First-principles data

BSe (P-3m1) / CAM-B3LYP / calculated lowest direct band-gap energy E<sub>dir</sub> 7.049 eV
KScO<sub>2</sub> (P6<sub>3</sub>/mmc), using the RbScO<sub>2</sub> cell parameters / hybrid DFT (HSE06) / calculated lowest direct band-gap energy E<sub>dir</sub> 5.369 eV
LiNbO3-type magnesium metatitanate, +2% uniaxial deformation along [11-20] / hybrid DFT (HSE06) / calculated lowest direct band-gap energy E<sub>dir</sub> 5.275 eV [expt.: unstrained MgTiO3 (geikielite, R-3): band gap = 3.7 eV]
InGa2AlAs4 (Amm2), -3% uniaxial strain along [100] / r2SCAN-L / calculated lowest direct band-gap energy E<sub>dir</sub> 0.485 eV
Sr<sub>6</sub>Ca<sub>2</sub>N<sub>4</sub>Se (R3m), (0001)-plane biaxial strain: +0.8% / AM05 / calculated lowest direct band-gap energy E<sub>dir</sub> 0.471 eV
rock-salt PbTe (Fm-3m), +1.5% uniaxial strain along [110] / N12 / calculated lowest direct band-gap energy E<sub>dir</sub> 0.760 eV [expt.: unstrained PbTe (rocksalt, Fm-3m): smallest direct gap = 0.32 eV (300 K, direct)]
magnesium boron nitride (P4/mmm), [110], [001] shear strain component = +2.4% / rSCAN / calculated lowest direct band-gap energy E<sub>dir</sub> 0.903 eV
CaCdNH (P6<sub>3</sub>mc) / DFT (PBEsol) / calculated lowest direct band-gap energy E<sub>dir</sub> 1.347 eV
MgCd<sub>2</sub>Hg<sub>2</sub>Te<sub>5</sub> (R3m), (0001)-plane biaxial strain: +2% / B3LYP (remark: doubtful: the k-mesh, or the interpolation on it, may be too coarse) / calculated lowest direct band-gap energy E<sub>dir</sub> 0.813 eV
ScAl3N4 (Pm), +3% biaxial strain in the (100) plane, other dimensions held / GLLB-SC / calculated lowest direct band-gap energy E<sub>dir</sub> 5.309 eV
Cs<sub>2</sub>PoI<sub>6</sub> (I4/m), +4.5% equibiaxial strain in (001), other strain components zero / r2SCAN+D3(BJ)-ATM / calculated lowest direct band-gap energy E<sub>dir</sub> 2.239 eV
strontium orthovanadate (R-3m), (0001)-plane biaxial strain: -1.2% / DD-RSH-CAM / calculated lowest direct band-gap energy E<sub>dir</sub> 7.437 eV [expt.: unstrained Sr3V2O8 (R-3m): band gap = 3.75 eV (powder, UV-vis diffuse reflectance)]
K<sub>2</sub>CdSnS<sub>4</sub> (I-42m), P = 1.5 GPa / hybrid DFT (HSE06) / calculated lowest direct band-gap energy E<sub>dir</sub> 3.309 eV
LaOH (R-3m), on the lattice of AcOH / hybrid DFT (HSE06) / calculated lowest direct band-gap energy E<sub>dir</sub> 4.625 eV
BaSrHf2O6 (Imm2) / DFT (PBEsol) / calculated lowest direct band-gap energy E<sub>dir</sub> 3.907 eV
Be2Zn3S4Se (I-4m2) / TASK / calculated lowest direct band-gap energy E<sub>dir</sub> 4.256 eV
Mg<sub>2</sub>In<sub>3</sub>GaO<sub>8</sub> (R-3m), using the Cd<sub>2</sub>In<sub>3</sub>GaO<sub>8</sub> cell parameters / vdW-DF-cx / calculated lowest direct band-gap energy E<sub>dir</sub> 1.651 eV
Sn4SSeTe2 (R3m), +1.2% biaxial strain in the (11-20) plane / optB88-vdW / calculated lowest direct band-gap energy E<sub>dir</sub> 0.386 eV
chalcopyrite copper indium sulfide / HSEsol / calculated lowest direct band-gap energy E<sub>dir</sub> 1.111 eV [expt.: band gap = 1.5 eV (tetragonal, direct)]
LiSeSbS (Pm), [001], [010] shear strain component = +1.5% / HSEsol (remark: doubtful: the k-points may have missed a band edge, or a crossing of bands) / calculated lowest direct band-gap energy E<sub>dir</sub> 0.194 eV
Al<sub>5</sub>PAsSb<sub>3</sub> (Imm2), P = 2 GPa / PBEsol+D3(BJ) / calculated lowest direct band-gap energy E<sub>dir</sub> 0.860 eV
AlIn<sub>3</sub>P<sub>2</sub>AsSb (P1), +2% [010] uniaxial strain, lateral dimensions fixed / hybrid DFT (HSE06) / calculated lowest direct band-gap energy E<sub>dir</sub> 1.058 eV / energy relative to the unstrained structure 3.115 meV atom⁻¹ / σ (uniaxial, tension positive) 1.837 GPa
thallium tantalum selenide (I-43m), using the Tl<sub>3</sub>TaS<sub>4</sub> cell parameters / hybrid DFT (HSE06) / calculated lowest direct band-gap energy E<sub>dir</sub> 2.730 eV
InPS<sub>3</sub>Se (P1), -3% uniaxial deformation along [001] / DFT (r2SCAN) / calculated lowest direct band-gap energy E<sub>dir</sub> 2.642 eV
PbTi<sub>2</sub>O<sub>5</sub> (Pmmn) / AM05+U / calculated lowest direct band-gap energy E<sub>dir</sub> 3.172 eV
InAl<sub>2</sub>BN<sub>4</sub> (P-42m), +3.6% [001] uniaxial strain, lateral dimensions fixed / revTPSS / calculated lowest direct band-gap energy E<sub>dir</sub> 1.918 eV
ethanedinitrile (Pbca) / HSE06+D3 / calculated lowest direct band-gap energy E<sub>dir</sub> 6.263 eV
AgTlI<sub>2</sub> (I4/mcm), P = 3 GPa / DD-r2SCANH / calculated lowest direct band-gap energy E<sub>dir</sub> 2.250 eV
ordered CdS<sub>0.6</sub>Te<sub>0.4</sub> (I-4m2), -2.25% uniaxial deformation along [001] / optB88-vdW / calculated lowest direct band-gap energy E<sub>dir</sub> 0.399 eV
CsKPdC2 (P3m1) / sX-LDA / calculated lowest direct band-gap energy E<sub>dir</sub> 2.724 eV / hole eff. mass (directional harmonic avg.) 3.817 m0
cesium hexafluoroaurate (R-3m), (0001)-plane biaxial strain: -0.5% / PBE0-1/3+SOC / calculated lowest direct band-gap energy E<sub>dir</sub> 6.485 eV / energy relative to the unstrained structure 0.083 meV atom⁻¹ / half-trace of the in-plane stress tensor (compression negative) -0.138 GPa
B2 potassium hydride, +2.4% equibiaxial strain in (001), other strain components zero / optPBE-vdW / calculated lowest direct band-gap energy E<sub>dir</sub> 3.780 eV